Computed values

Sm2Ti2O5S2 in I4/mmm by r2SCAN+D3 (remark: 4f levels left out) => computed band gap 1.1 eV [experiment: band gap = 2.1 eV]
CsOH in Cmc21 by DFT-r2SCAN => formation enthalpy -1.4 eV per atom [experiment: CsOH (Cmcm): formation enthalpy = -100.2 kcal/mol, or -1.448 eV/atom (298 K)]
Eu9MgB20O41S2 in P63/m by PBE+D3 => Eu spin moment 6.33 μ_B
CoTiO3 in R-3 by DFT-HSE06 => unit-cell parameter a 5.057 Å, unit-cell parameter c 13.898 Å [experiment: a = 5.066, c = 13.918 Å (ilmenite type, 298 K, X-ray diffraction)]
monazite LaPO4 by B3LYP => isotropic shear modulus 49.8 GPa, Young's modulus (isotropic average) 129 GPa, effective isotropic Poisson ratio 0.298, C11 229 GPa, C12 70.4 GPa, C13 69.3 GPa [experiment: shear modulus = 53 GPa (monazite), Young's modulus = 140 GPa (monazite), Poisson's ratio = 0.28 (monazite)]
Hg3AsS4Br in P63mc by B3LYP (remark: it relaxed far from the starting structure) => computed smallest direct band-gap energy Eg,dir 2.83 eV
rock-salt SrO in Fm-3m by PET-OMat (a learned potential that was trained on PBE), at its own relaxed structure and not DFT's => volume 18 Å3/atom [experiment: volume = 14.99 Å³/atom (diffraction)]
Co2TiGa in Fm-3m by r2SCANh => formation enthalpy -0.5 eV per atom [experiment: formation enthalpy = -216.8 kJ/mol (powder, 298 K, high-temperature direct synthesis calorimetry)]